First-principles data

Na2YS2F (Cmmm, #65), on the lattice of Na2YSe2F
functional: HSE06@PBE
theoretical Eg (direct): 2.987 eV

ordered Ga0.75Al0.25As (Pm, #6), +2% biaxial strain in the (001) plane, other dimensions held
functional: PBE
theoretical Eg (direct): 0.549 eV
experiment: Ga0.75Al0.25As (alloy, F-43m): band gap = 1.81 eV (film, 300 K, direct, reflectivity)

Ga5AlN6 (Cm)
functional: PBE+D3
theoretical Eg (direct): 2.149 eV

GeSi2 (Cm), -0.75% biaxial strain in the (001) plane
functional: HSE06@PBE
theoretical Eg (direct): 1.207 eV

cubic perovskite yttrium orthoaluminate, at 15 GPa
functional: GW (G0W0 from PBE)
theoretical Eg (direct): 5.378 eV

zinc-blende SnC (F-43m)
functional: PBEsol
theoretical Eg (direct): 0.918 eV

Y2O3 (R-3c), +1.5% biaxial strain in the (0001) plane
functional: HSE06@PBE
theoretical Eg (direct): 5.886 eV
experiment: unstrained Y2O3 (bixbyite, Ia-3): band gap = 5.5 eV

cubic cadmium telluride
functional: rSCAN
theoretical Eg (direct): 1.097 eV
experiment: band gap = 1.44 eV (cubic, direct)

ZrHfO4 (R-3m)
functional: r2SCAN
theoretical Eg (direct): 4.242 eV

GaAl2N2P (P21), +2% uniaxial strain along [100]
functional: HSE06@PBE
theoretical Eg (direct): 3.533 eV

HfZrGe2O8 (P422), -2.4% biaxial strain in the (001) plane
functional: HSE06@PBE
theoretical Eg (direct): 5.771 eV

ordered Cd0.2Zn0.8S (I-4m2, #119), on the lattice of CdZn4Se5
functional: PBE+D4
theoretical Eg (direct): 1.127 eV
experiment: Cd0.2Zn0.8S (alloy, F-43m): band gap = 3.25 eV (film, 190 nm, optical absorption)

STO (P4mm, #99)
functional: optB86b-vdW
theoretical Eg (direct): 2.398 eV
experiment: SrTiO3 (cubic perovskite, Pm-3m): smallest direct gap = 3.75 eV

Mg5ZnO6 (P2/m, #10), +0.75% shear strain between [001] and [100]
functional: HSE06
theoretical Eg (direct): 5.372 eV

Cd2TeSe (Cm), +3% uniaxial strain along [010]
functional: PBEsol
theoretical Eg (direct): 0.307 eV

cubic BZO, -1% biaxial strain in the (111) plane
functional: GW (G0W0 from PBEsol)
theoretical Eg (direct): 4.893 eV
experiment: unstrained BaZrO3 (cubic perovskite, Pm-3m): smallest direct gap = 5.3 eV (Gamma-Gamma)

ordered Hf0.25Zr0.75O2 (C2/m, #12)
functional: r2SCAN
theoretical Eg (direct): 4.143 eV

SiZrO4 (Pmmn, #59)
functional: r2SCAN
theoretical Eg (direct): 3.230 eV

rocksalt silver(I) bromide
functional: PBE0@PBE
theoretical Eg (direct): 4.576 eV
experiment: AgBr (phase not stated): smallest direct gap = 4.44 eV (4.2 K, exciton peak plus binding energy, optical absorption)

cubic LaAlO3 (Pm-3m)
functional: PBE0@PBE
theoretical Eg (direct): 6.011 eV
experiment: LaAlO3 (perovskite, R-3c): band gap = 5.6 eV

MoSeTe (P-6m2, #187), -2% biaxial strain in the (0001) plane
functional: LDA
theoretical Eg (direct): 0.888 eV

MgCd2Zn3O6 (P3m1, #156)
functional: HSE06@PBE
theoretical Eg (direct): 1.443 eV

ilmenite-type magnesium metagermanate (R-3, #148)
functional: HSE06@PBE
theoretical Eg (direct): 6.151 eV
experiment: MgGeO3 (Pbca): optical gap = 5.68 eV (polycrystal, 295 K, diffuse reflectance)

ordered W0.25Mo0.75Te2 (Pmm2, #25), +1.6% biaxial strain in the (010) plane
functional: PBE
theoretical Eg (direct): 0.856 eV